First-principles data

According to r2SCAN+U, AuF6V in No. 2 has a magnetic moment of 0.00 μB per atom. At the DFT-PBE level, ClIRb in No. 139 shows a magnetic moment of 0.00 μB per atom. According to DFT-r2SCAN, RhPtCd2H2 in P4/mmm has a magnetic moment of 0.00 μB per atom. According to HSEsol, GaTaO4 in Pca21 has a magnetic moment of 0.00 μB per atom. At the PBE+D3 level, BaMgP2Se6 in No. 149 shows a magnetic moment of 0.00 μB per atom. According to r2SCAN+rVV10, I2N2Se2Zr3 in No. 164 has a magnetic moment of 0.00 μB per atom. At the r2SCAN+D3 level, monosilane in No. 217 shows a magnetic moment of 0.00 μB per atom. At the DFT-PBE level, CsBSe3 in P21/c shows a magnetic moment of 0.00 μB per atom. According to DFT-PBE, defect chalcopyrite cadmium aluminum selenide has a magnetic moment of 0.00 μB per atom. At the DFT-PBE level, BrIS2Sm2 in No. 7 (remark: 4f moments left out) shows a magnetic moment of 0.00 μB per atom. According to DFT-PBE, BaSiZn in No. 109 has a magnetic moment of 0.00 μB per atom. According to DFT-PBE, CaGdMg2 in No. 225 has a magnetic moment of 0.00 μB per atom. At the DFT-r2SCAN level, CuNi2RbS4 in No. 12 shows a magnetic moment of 0.00 μB per atom. According to DFT-r2SCAN, SrLa2Zn3Sn3 in P-6m2 has a magnetic moment of 0.00 μB per atom. According to DFT-r2SCAN, Ba2Fe3O6Te in I4/mmm has a magnetic moment of 0.00 μB per atom. According to DFT-r2SCAN, AgCr2Fe3S8 in No. 44 has a magnetic moment of 0.73 μB per atom. According to HSEsol, Cs2I6LuTl in No. 225 has a magnetic moment of 0.00 μB per atom. According to DFT-r2SCAN, CrRu in Pm-3m has a magnetic moment of 0.00 μB per atom. According to r2SCAN+rVV10, Br3CsPd in No. 221 has a magnetic moment of 0.00 μB per atom. At the r2SCAN+U level, manganese antimonate in No. 150 shows a magnetic moment of 0.00 μB per atom. Measurements on MnSb2O6 (P321) find a saturation moment per atom of 0.5444 μB (trigonal chiral layered, powder, in a saturating field, 2.4 K, pulsed-field magnetisation). According to DFT-r2SCAN, BaBi2Cd2 in No. 62 has a magnetic moment of 0.00 μB per atom. At the DFT-r2SCAN level, alpha-dicobalt silicide shows a magnetic moment of 0.51 μB per atom. According to r2SCAN+D4, HgIBr in Pnma has a magnetic moment of 0.00 μB per atom. At the r2SCAN+rVV10 level, HgIn2Te4 in No. 12 shows a magnetic moment of 0.00 μB per atom.